DFT results

| compound | space group | system | theory | remark | result | measured |
|---|---|---|---|---|---|---|
| HYSe2 | R3m | - | DFT (r2SCAN) | - | formation energy -0.9 eV/atom | - |
| GaAl2N3 | Cmc21 | - | evGW0@r²SCAN | - | calculated band gap 5.5 eV | GaAl2N3 (alloy, P63mc): band gap = 4.87 eV (film, optical transmittance and reflectance) |
| ordered Mo0.5W1.5Ta | P-3m1 | - | r²SCAN+SOC | - | volume 16 Å³/atom | - |
| AlP | P42/mnm | -3% biaxial strain in the (100) plane | DFT (r2SCAN) | - | lowest optical phonon at the zone centre (negative if imaginary) 59.98 cm⁻¹; mean electronic relative permittivity 7.241; long-wavelength refractive index (mean over directions) 2.691 | unstrained AlP (F-43m): electronic permittivity = 7.54; unstrained AlP (zincblende, F-43m): refractive index = 3 (300 K) |
| Li2AlH5 | P4/mmm | - | DFT (LDA) | - | formation energy -0.2 eV/atom | - |
| CuO | P42/mmc | -0.8% uniaxial strain along [100] | DFT (r2SCAN) | - | density of states within about 0.2 eV of the Fermi level 0.557 states/eV per atom; mean Fermi velocity 2.939 10⁵ m/s; energy relative to the unstrained cell 0.380 meV/atom; uniaxial stress, positive in tension -1.370 GPa | - |
| thortveitite-type Sc2Ge2O7 | C2/m | +3% biaxial strain in the (100) plane, other dimensions held | DFT-PBEsol | - | energy relative to the unstrained cell 20.96 meV/atom; mean in-plane stress, positive in tension 8.568 GPa | - |
| CdZn6Te7 | R3m | - | DFT (r2SCAN) | - | bulk modulus 48 GPa | - |
| ZnP2 | I4122 | - | optB88-vdW | - | mean electron effective mass 0.26 m_e | - |
| 2H-SnS2 | P-3m1 | +2.25% shear strain between [0001] and [11-20] | PET-OMAD-S+D3(BJ) (machine-learned potential) | doubtful: it relaxed to a cell whose proportions differ from the given one's by over 8% | lowest optical phonon at the zone centre (negative if imaginary) 207.7 cm⁻¹ | - |
| Zr2Ni2AlSb | I-42d | - | DFT-PBEsol | - | elastic constant C33 252.2 GPa; elastic constant C44 72.73 GPa; highest zone-centre vibration of the computed cell 325.4 cm⁻¹; Poisson's ratio (Hill average) 0.254; longitudinal speed of sound in a polycrystal 5.891 km/s; transverse speed of sound in a polycrystal 3.381 km/s | - |
| hexagonal La2O3 | P-3m1 | - | DFT (r2SCAN) | - | lattice constant a 3.935 Å; lattice constant c 6.126 Å; density 6.585 g/cm³; mean distance to the nearest neighbour 2.438 Å; shortest distance from O to its first shell of neighbours 2.366 Å; longest distance from O to its first shell of neighbours 2.727 Å | a = 3.93, c = 6.139 Å (powder X-ray diffraction), density = 6.58 g/cm³ |
| CdPbGeO4 | Pmc21 | +1.6% biaxial strain in the (100) plane | MACE-MPA-0 (machine-learned potential) | without LO-TO splitting | highest zone-center phonon frequency 489 cm-1 | - |
| LuTaS4 | C2/c | +1.5% uniaxial strain along [001] | optB88-vdW | - | calculated smallest direct gap 0.660 eV | - |
| La3SnO | Pm-3m | -0.8% biaxial strain in the (001) plane | DFT (r2SCAN) | - | density of states within about 0.2 eV of the Fermi level 0.927 states/eV per atom; energy relative to the unstrained cell 1.541 meV/atom; mean in-plane stress, positive in tension -1.224 GPa | - |
| Cd2Hg2ZnTe5 | R3m | - | DFT-PBEsol | - | lowest optical phonon at the zone centre (negative if imaginary) 18.32 cm⁻¹; mean lattice thermal conductivity at 300 K 1.719 W/(m K); lattice thermal conductivity across the c axis at 300 K 2.013 W/(m K); mean lattice thermal conductivity at 300 K with a single isotope of each element 1.731 W/(m K) | - |
| RbK3O2 | P-4m2 | - | optPBE-vdW | - | hole mass (harmonic mean over directions) 3.702 m_e | - |
| Ag3TaSSe3 | R3m | -0.75% biaxial strain in the (0001) plane | DFT (r2SCAN) | - | volume 29 Å³/atom | - |
| Pb2ClF5 | I4mm | - | vdW-DF | doubtful: it relaxed to a cell whose proportions differ from the given one's by over 8% | volume 26 Å³/atom | - |
| GeTiO3 | P21/m | - | hybrid DFT (HSE06) | - | calculated band gap 3.4 eV | - |
| ordered CdS0.4Se0.6 | R3m | +0.5% biaxial strain in the (0001) plane | DFT-PBEsol | - | volume 27 Å³/atom | - |
| L12 Pt3Al | - | -0.8% biaxial strain in the (110) plane | CHGNet 0.3.0 (machine-learned potential) | - | energy relative to the unstrained cell 0.824 meV/atom; mean in-plane stress, positive in tension -1.183 GPa | - |
| In2Ga4PSb5 | P3m1 | - | WC | - | volume 29 Å³/atom | - |
| delta-Al3Ni2 | - | +2.25% shear strain between [0001] and [11-20] | r²SCAN+rVV10 | - | density of states within about 0.2 eV of the Fermi level 0.234 states/eV per atom; energy relative to the unstrained cell 2.128 meV/atom; shear stress 2.309 GPa | - |